First-principles data

Compound; Space group; System; Theory; Result; experiment
BaFe2GeSe6; P21212; -; r2SCAN; net magnetic moment 0.00 μB/atom; -
GaBiO3; Pc; -; r2SCAN; volume 13.1 Å³/atom; -
copper(II) pyroarsenate; Fdd2; -; r²SCAN+U; bulk modulus 104 GPa; -
GaScLa2; I4/mmm; -; r2SCAN; net magnetic moment 0.21 μB/atom; -
Z phase (NbCrN); -; -; PBEsol; volume 10.9 Å³/atom; volume 11.36 Å³/atom (diffraction)
TiMn3RuP4; P21/m; -; r²SCAN+rVV10; formation energy -0.66 eV/atom; -
CoMnN2; I-42d; (102) surface; r2SCAN; surface energy 1.57 J/m2; -
iron monoaluminide; P4/mmm; (110) face; r2SCAN; surface energy 1.80 J/m2; -
PtSr5C2S2; Cm; -; r2SCAN; "density 4.26 g/cm³; energy above competing phases 70 meV/atom; cohesive energy 4.76 eV/atom; states at Fermi level 0.18 per eV per atom"; -
vanadium(V) oxide; C2; -; r²SCAN+rVV10; volume 13.2 Å³/atom; V2O5 (Pmmn): volume 12.80 Å³/atom (292 K, diffraction)
SnBiYO6; P-1; -; r²SCAN+rVV10; formation energy -2.15 eV/atom; -
AuCo3O6; P-1; -; r²SCAN+U; formation energy -0.81 eV/atom; -